## thortveitite-type indium digermanate
DFT (r2SCAN) results
calculated least direct gap: 2.75 eV
measured: band gap 4.43 eV

## monoclinic Ta2Zr2C3(001) slab (space group C2/m, monoclinic)
DFT (r2SCAN) results
work function: 3.90 eV

## cubic vanadium metal (V) (space group Im-3m, cubic)
DFT (r2SCAN) results
volume: 13.3 Å³ per atom
measured: volume 13.73 Å³/atom (diffraction)

## D022 hafnium trialuminide, wavelength: 633, thickness: 10
DFT (r2SCAN) results
yellowness b*: -4
chroma C*: 5
share of sunlight that a flat surface absorbs: 47 %
transmittance of daylight through a film 10 nm thick: 16 %
width of the hyperbolic range of photon energy: 0.00 eV
contrast of the reflectance between polarisations at 633 nm: 15 points

## orthorhombic ZnLa4Te3 (space group Cmmm, orthorhombic)
DFT (r2SCAN) results
density: 6.20 g/cm³
energy above competing phases: 21 meV/atom
states at Fermi level: 0.50 per eV per atom

## tetragonal Zn3MgTe4 (space group I-42m, tetragonal)
r2SCAN+rVV10 results
lattice thermal conductivity along a at 300 K by the Boltzmann equation in r2SCAN: 13.15 W/(m K)
lattice thermal conductivity along b at 300 K by the Boltzmann equation in r2SCAN: 13.15 W/(m K)
lattice thermal conductivity along c at 300 K by the Boltzmann equation in r2SCAN: 12.75 W/(m K)
free path beyond which half of the heat is carried at 300 K by the Boltzmann equation in r2SCAN: 403.4 nm
mean lattice thermal conductivity with one isotope of each element at 300 K by the Boltzmann equation in r2SCAN: 13.41 W/(m K)
share of the heat-carrying phonons' scattering that is by four-phonon collisions in r2SCAN with dispersion forces at 300 K: 20.8 %

## CdGaSbTe (space group Pmn21), temperature: 300, bands: hse06, carriers: electrons, doping: 19
strained cells' levels (r2SCAN, without spin-orbit coupling) results
electrons' deformation potential: 7.1 eV

## orthorhombic Sn2Y (space group Cmcm, orthorhombic), spin-orbit: if heavy
the Boltzmann equation for a metal (r2SCAN, scaled by Ziman's formula, with PBEsol's spin-orbit correction) results
phonon-limited resistivity at 77 K by Ziman's formula in r2SCAN, with any correction for spin-orbit coupling: 4.38 μΩ cm